Q: What does BEEF-vdW give for ZrSiS [P4/nmm, No. 129]?
A: The isotropic shear modulus is 86.6 GPa, the isotropic Young's modulus is 210 GPa, the isotropic Poisson's ratio is 0.214, the elastic constant C11 is 255 GPa, the elastic constant C12 is 69.7 GPa and the elastic constant C13 is 76.5 GPa.

Q: What does HSE06 give for α-AlTi$_{3}$C$_{2}$?
A: The isotropic shear modulus is 148 GPa, the isotropic Young's modulus is 347 GPa, the isotropic Poisson's ratio is 0.173, the elastic constant C11 is 406 GPa, the elastic constant C12 is 82.5 GPa and the elastic constant C13 is 72.9 GPa.
In experiments on it, the shear modulus is 124 GPa, the Young's modulus is 306 GPa and the Poisson's ratio is 0.2 (295 K, pulse-echo ultrasound).

Task: estimate the BLYP result for AlTa$_{4}$C$_{3}$ MAX phase.
Answer: isotropic shear modulus 130 GPa, isotropic Young's modulus 325 GPa, isotropic Poisson's ratio 0.251, elastic constant C11 412 GPa, elastic constant C12 120 GPa and elastic constant C13 129 GPa
When it is measured, the shear modulus is 132 GPa (β, 413 MAX phase), the Young's modulus is 324 GPa and the Poisson's ratio is 0.23 (β).

Task: estimate the OFR2 result for PtAs2 [Pa-3].
Answer: isotropic shear modulus 94.3 GPa, isotropic Young's modulus 234 GPa, isotropic Poisson's ratio 0.243, elastic constant C11 320 GPa, elastic constant C12 67.7 GPa and elastic constant C13 67.7 GPa

Task: estimate the HSE06 result for Ni$_{2}$Ti$_{4}$O [Fd$\bar{3}$m, No. 227].
Answer: isotropic shear modulus 110 GPa, isotropic Young's modulus 272 GPa, isotropic Poisson's ratio 0.239, elastic constant C11 312 GPa, elastic constant C12 104 GPa and elastic constant C13 104 GPa
In experiments on Ni2Ti4O (phase not stated), the Young's modulus is 261.9 GPa (reaction phase in brazed joint, nanoindentation).

Q: What does PBEsol give for face-centered cubic Au?
A: The isotropic shear modulus is 24.1 GPa, the isotropic Young's modulus is 69.0 GPa, the isotropic Poisson's ratio is 0.435, the elastic constant C11 is 194 GPa, the elastic constant C12 is 167 GPa and the elastic constant C13 is 167 GPa.
As measured, it has a shear modulus of 27 GPa (polycrystal, pure, annealed), a Young's modulus of 78 GPa (fcc), a Poisson's ratio of 0.42 (fcc, as drawn), a C11 of 186 GPa (fcc) and a C12 of 169.7 GPa (single crystal, 0 K).

Q: What does optB88-vdW give for CoCO3 [R-3c]?
A: The isotropic shear modulus is 55.7 GPa, the isotropic Young's modulus is 146 GPa, the isotropic Poisson's ratio is 0.309, the elastic constant C11 is 243 GPa, the elastic constant C12 is 112 GPa and the elastic constant C13 is 80.6 GPa.

Task: estimate the PBE+D3 result for hcp Hf [P63/mmc].
Answer: isotropic shear modulus 58.3 GPa, isotropic Young's modulus 149 GPa, isotropic Poisson's ratio 0.279, elastic constant C11 190 GPa, elastic constant C12 71.9 GPa and elastic constant C13 70.1 GPa
When Hf (P63/mmc) is measured, the shear modulus is 56 GPa (293 K), the Young's modulus is 137.88 GPa (hcp), the Poisson's ratio is 0.26 (293 K), the C11 is 181.1 GPa (hexagonal, single crystal, 293 K), the C12 is 77.2 GPa (α, hcp, single crystal, 298 K, adiabatic) and the C13 is 66.1 GPa (single crystal, 300 K).

Q: What does rev-vdW-DF2 give for pyrite-type PtSb2 [Pa-3]?
A: The isotropic shear modulus is 57.3 GPa, the isotropic Young's modulus is 146 GPa, the isotropic Poisson's ratio is 0.275, the elastic constant C11 is 217 GPa, the elastic constant C12 is 54.1 GPa and the elastic constant C13 is 54.1 GPa.
In the lab, it shows a C11 of 260 GPa (pyrite, single crystal, 298 K, ultrasonic pulse-echo) and a C12 of 68 GPa (pyrite, single crystal, 298 K, ultrasonic pulse-echo).

Q: What does PBE give for Pb$_{5}$Ge$_{3}$O$_{11}$ [P3, No. 143]?
A: The isotropic shear modulus is 19.1 GPa, the isotropic Young's modulus is 47.5 GPa, the isotropic Poisson's ratio is 0.245, the elastic constant C11 is 60.0 GPa, the elastic constant C12 is 23.4 GPa and the elastic constant C13 is 12.1 GPa.
When Pb5Ge3O11 (P3) is measured, the shear modulus is 23.91 GPa (trigonal, single crystal, 298 K, Hill average of single-crystal constants, adiabatic, resonance), the Poisson's ratio is 0.249 (trigonal, single crystal, 298 K, Hill average of single-crystal constants, adiabatic, ultrasonic pulse), the C11 is 67.8 GPa (298 K, ultrasonic pulse superposition), the C12 is 25.2 GPa (298 K, ultrasonic pulse superposition) and the C13 is 18.9 GPa (298 K, ultrasonic).

Q: What does revPBE+D3 give for Rh [Fm-3m]?
A: The isotropic shear modulus is 178 GPa, the isotropic Young's modulus is 443 GPa, the isotropic Poisson's ratio is 0.247, the elastic constant C11 is 467 GPa, the elastic constant C12 is 205 GPa and the elastic constant C13 is 205 GPa.
Experiment gives it a shear modulus of 149 GPa, a Young's modulus of 373 GPa (fcc), a Poisson's ratio of 0.26 (polycrystal, 295 K), a C11 of 412.6 GPa (single crystal, 300 K) and a C12 of 193.5 GPa (single crystal, 300 K).

Q: What does OFR2 give for hcp Zn?
A: The isotropic shear modulus is 42.7 GPa, the isotropic Young's modulus is 108 GPa, the isotropic Poisson's ratio is 0.271, the elastic constant C11 is 216 GPa, the elastic constant C12 is 60.6 GPa and the elastic constant C13 is 62.8 GPa.
In the lab, it shows a shear modulus of 43.4 GPa (293 K), a Young's modulus of 99.6 GPa (single crystal, 295 K), a Poisson's ratio of 0.25 (hcp), a C11 of 163.68 GPa (single crystal, 295 K), a C12 of 34.2 GPa (hcp, single crystal, 298 K) and a C13 of 50.1 GPa (hcp, single crystal, 298 K).